Simulation summary

Compound, Space group, Case, Theory, Remark, Result, experimental value
Al4AsSb3, I-42m, -, DFT-r2SCAN, -, cell volume per atom 28 Å3/atom, -
4H-germanium, -, under +1.5% shear between [11-20] and [1-100], TPSS, -, E_strained − E_unstrained 0.779 meV per atom; shear stress 0.687 GPa, -
ordered In0.5Al1.5NP, P3m1, -, PET-OMat-S (machine-learned potential), without LO-TO splitting, highest optical phonon frequency at Γ 645 cm-1, -
Mg3SSe2, Immm, -, DFT-HSE06, -, calculated band-gap energy 2.9 eV, -
Zr3W3Ir2 intermetallic, Pmm2, -, DFT-HSE06, -, cell volume per atom 17 Å3/atom, -
ZrMnPt2 intermetallic, Pmmm, +0.5% equibiaxial strain in (001), PET-OMat-S (machine-learned potential), not the ground state, E_strained − E_unstrained 0.410 meV per atom; mean biaxial stress (tension positive) 0.813 GPa, -
WPd12, Im-3, -, PET-OMat-S (machine-learned potential), -, G_VRH 44.06 GPa; Hill Young's modulus EH 120.9 GPa; single-crystal elastic constant C11 233.7 GPa; single-crystal elastic constant C12 119.1 GPa; single-crystal elastic constant C44 36.93 GPa; ν_VRH 0.372, -
InAl5P2As4, P3m1, at 0.5 GPa, DFT-HSE06, -, calculated band-gap energy 1.3 eV, -
BaCa2ZnSi2O8, P-3m1, -, HSE06+BSE, -, refractive index at 589 nm including excitonic effects 1.894, -
BaCu4As2 (barium copper arsenide), R-3m, -0.8% equibiaxial strain in (0001), PET-OMat-S (machine-learned potential), -, cell volume per atom 18 Å3/atom, unstrained BaCu4As2 (R-3m): volume 18.09 Å³/atom (diffraction)
ordered MgCu2Si0.5Ge0.5S3Se, Cm, -, DFT-HSE06, -, calculated lowest direct bandgap 2.071 eV; reciprocal of the direction-averaged inverse hole effective mass 0.574 m_e, -
Mg2Sn2PAs3, Pm, -, DFT-r2SCAN, -, energy per atom referenced to the C2 atomic arrangement 35.28 meV per atom, -
Ge5S5SnTe, P3m1, -, DFT-PBEsol, -, enthalpy of formation -0.2 eV per atom, -
ordered HgGe0.5Si0.5As2, P1, -, BEEF-vdW, -, mean density of states in a window of roughly ±0.4 eV centred on EF 0.237 states/eV per atom, -
Se3Sn2Te3Ti, P3m1, -, rev-vdW-DF2, -, enthalpy of formation -0.4 eV per atom, -
Ta4CrFe3 intermetallic, I4/mmm, "I4/mmm configuration, 42% heteroatomic pairs", DFT-r2SCAN, doubtful, cell volume per atom 14 Å3/atom, -
Cs2Ag2HfS4, C222, -, evGW@r2SCAN, -, calculated band-gap energy 3.7 eV, -
ZrS3, Cmcm, -, rMS-RPBEl, -, me* 0.73 m_e, -
Al2SSeTe, Cm, -, DFT-r2SCAN, -, enthalpy of formation -0.9 eV per atom, -
CdHgOTe, P-4, -, DFT-HSE06, -, calculated band-gap energy 0.0 eV, -
Ca3Ga2O6 (calcium gallium oxide), I4/mmm, +1% uniaxial strain parallel to [100], DFT-r2SCAN, -, median photon energy hν for optical transitions 9.084 eV; E_strained − E_unstrained 0.143 meV per atom; uniaxial tensile stress (negative in compression) 0.414 GPa, -
ordered Cd0.2Hg0.4Zn0.4S, R3m, 8 GPa, DFT-PBEsol, -, me* 0.08 m_e, -
TiCoPtZn intermetallic, F-43m, constrained to the TiCoNiZn lattice, DFT (LDA), -, net magnetic moment μ 0.0 μB per atom, -
ZrIrGa5 intermetallic, P4/mmm, -, MACE-MPA-0 (machine-learned potential), -, G_VRH 47.81 GPa; Hill Young's modulus EH 126.4 GPa; single-crystal elastic constant C11 190.7 GPa; single-crystal elastic constant C12 57.26 GPa; single-crystal elastic constant C13 93.08 GPa; single-crystal elastic constant C33 201.4 GPa, -
layered LiCrO2, R-3m, "+1.6% uniaxial strain along [0001], other dimensions held", rigid-ion Morse (force field), not the ground state, E_strained − E_unstrained 1.360 meV per atom; uniaxial tensile stress (negative in compression) 3.049 GPa, -
ordered Ba0.5Sr0.5PtO3, P3m1, -, rev-vdW-DF2, -, me* 2.61 m_e, -
CsCl-type lanthanum bismuthide, -, -, DFT-r2SCAN, -, calculated band-gap energy 0.0 eV, "LaBi (NaCl type, Fm-3m): band gap 0 eV (a metal, no gap)"
Rh5Cu2 intermetallic, Immm, -2.4% uniaxial strain parallel to [001], HSE12s, -, cell volume per atom 13 Å3/atom, -
Cd3Be5S4Se4, P3m1, at 8 GPa, sX-LDA, -, calculated band-gap energy 1.2 eV, -
Ba2Sr2Se3Te, I4/mmm, -, TM, -, calculated lowest direct bandgap 1.884 eV, -
americium oxychloride, -, 2D form, DFT-r2SCAN, doubtful, lowest zone-centre optic mode frequency (negative when imaginary) 76.63 cm-1, -
LaOs2Hg2C (lanthanum osmium mercury carbide), P4/mmm, -, DFT (LDA), without LO-TO splitting, highest optical phonon frequency at Γ 487 cm-1, -